Simulation summary

- rhombohedral Al5P3BiSb (space group R3m, no. 160): SOGGA formation energy from the elements -0.16 eV atom⁻¹
- Mg2GaPN4 (space group Pmn21), -0.8% biaxial strain in the (001) plane: GGA-PBEsol (remark: without LO-TO splitting) highest-frequency Γ mode without LO–TO splitting 927 cm-1
- rhombohedral Mg2Zn3Se4Te (space group R3m, no. 160): SevenNet-l3i5 (machine-learned potential) lowest ω_opt(Γ) (< 0 if imaginary) 29.64 cm-1
- rhombohedral KLu2FeO6 (space group R-3, no. 148): CHGNet 0.3.0+D3(BJ) (machine-learned potential) lowest ω_opt(Γ) (< 0 if imaginary) 57.00 cm-1
- tetragonal Cs2TeCl4Br2 (space group I4/mmm, no. 139): WC (remark: without LO-TO splitting) highest-frequency Γ mode without LO–TO splitting 262 cm-1
- orthorhombic Ca2AsF (space group Pmmn, no. 59): r²SCAN ρ 3.244 g/cc, mean nearest-neighbour distance 2.655 angstrom, unit cell dimension a 3.975 angstrom, lattice constant b 4.331 angstrom, lattice parameter c 10.35 angstrom, As–neighbour distance averaged over the 7 closest atoms 3.001 angstrom
- HP3-SiS2: r²SCAN cell volume per atom 22.3 Å3/atom; vs observed: volume = 21.34 Å³/atom (diffraction)
- tetragonal Mn2Ru4Al3In3 (space group I4/mmm, no. 139), at the lattice parameters of Mn2Fe4Al3In3: HSE06 net spin moment 0.99 μ_B/atom
- cubic Zn3Ge (space group Pm-3m, no. 221): GGA-PBEsol (remark: doubtful) Fermi velocity averaged over the Fermi surface 12.49 10⁵ m/s
- K2Tl3InI6 (space group C2): HSE06 (remark: without LO-TO splitting) highest-frequency Γ mode without LO–TO splitting 104 cm-1
- tetragonal AgCuMgSiSe4 (space group I-4, no. 82): r²SCAN cell volume per atom 23.5 Å3/atom
- hexagonal Mo3As2P (space group P-62c, no. 190): HSE06 cell volume per atom 15.2 Å3/atom